CaReO4Cl·2H2O (Cmcm): calculated and measured properties

Volume
- calculated, r²SCAN: 12.77 Å³/atom
- measured: 12.69 Å³/atom (85 K, diffraction)